Calculated properties

ZrNbCN (space group P4/mmm) (P4/mmm order with 33% unlike pairs) was studied in PET-OMAD-S (machine-learned potential), where its total energy with respect to the P4mm configuration with 17% unlike-atom pairs equals -14.74 meV/atom.
Within PET-OMat-S+D3(BJ) (machine-learned potential), wurtzite InP (space group P63mc) is found to have a shear modulus (VRH average) of 31.09 GPa, an E$_{Hill}$ of 80.19 GPa, a C11 of 107.6 GPa, a C12 of 48.29 GPa, a C13 of 32.86 GPa and a C33 of 129.1 GPa. Measurements on InP (F-43m) find a shear modulus of 34.3 GPa (isotropic average of measured elastic constants) and a Young's modulus of 89 GPa.
Within PBE, HfO$_9$Pb$_3$Sn$_2$ (space group #65) is found to have a unit-cell edge length a of 5.837 angstrom, a lattice constant b of 17.54 angstrom, a c-axis length of 4.147 angstrom, a crystal density of 9.240 g/cc and an avg. NN distance r$_{NN}$ of 2.202 angstrom.
AsPSb$_2$ (space group #115) was studied in PBE, where its N(E) within ~0.2 eV of E$_F$ equals 0.406 states/eV per atom and its mean Fermi speed equals 7.176 10⁵ m/s.
Within HSE06@PBE, AlAs$_6$Ga$_4$In (space group #8) is found to have a theoretical VBM–CBM gap of 1.15 eV.
KLaS$_4$Si (space group #11) (-1.5% uniaxial strain along [100]) was studied in PBEsol (remark: doubtful), where its hole eff. mass (directional harmonic avg.) equals 0.626 mₑ.
CuI-V (+1% uniaxial strain along [110]) was studied in PET-OMAD-S+D3(BJ) (machine-learned potential), where its strain energy per atom equals 0.123 meV/atom and its uniaxial stress σ (positive in tension) equals 0.174 GPa.
Within PW91, PbSb$_2$Si (space group #160) is found to have a N(E) within ~0.2 eV of E$_F$ of 0.413 states/eV per atom and a mean Fermi speed of 6.383 10⁵ m/s.